Nb<sub>2</sub>BAs (P6<sub>3</sub>/mmc, no. 194) by DFT-HSE06 => elastic constant C33 389.7 GPa, elastic constant C44 205.2 GPa, Poisson's ratio (Hill average) 0.233, longitudinal speed of sound in a polycrystal 7.142 km/s, transverse speed of sound in a polycrystal 4.215 km/s, elastic Debye temperature 568.5 K
TiIrRhPb (I-4m2, no. 119) by vdW-DF3-opt2 => volume 16.3 Å³/atom
AlN (aluminum nitride) (Fm-3m, no. 225), +1.6% [111] uniaxial strain, lateral dimensions fixed by DFT-HSE06 => theoretical smallest direct gap 6.968 eV; vs measured: AlN (F-43m): smallest direct gap 5.93 eV (film, spectroscopic ellipsometry)
Hg<sub>2</sub>Ge<sub>2</sub>Sb<sub>3</sub>As (C2, no. 5) by DFT-r2SCAN => density 6.845 g/cm³, mean distance to the nearest neighbour 2.595 Å, lattice constant a 13.58 Å, lattice constant b 6.299 Å, lattice constant c 6.267 Å, β of the conventional cell 116.7 °
ZrTaHf<sub>2</sub> (Fm-3m, no. 225) by optB88-vdW => formation energy 0.15 eV/atom
hcp aluminum, [0001] axis strained uniaxially by -1.6% by DFT (LDA) => lowest optical phonon at the zone centre (negative if imaginary) 154.9 cm⁻¹
InGa<sub>5</sub>P<sub>6</sub> (P3m1, no. 156) by DFT-PBEsol (remark: without LO-TO splitting) => highest zone-center phonon frequency 384 cm-1
LaNi<sub>2</sub>P<sub>2</sub> (I4/mmm, no. 139) by DFT-PBEsol => lowest optical phonon at the zone centre (negative if imaginary) 97.99 cm⁻¹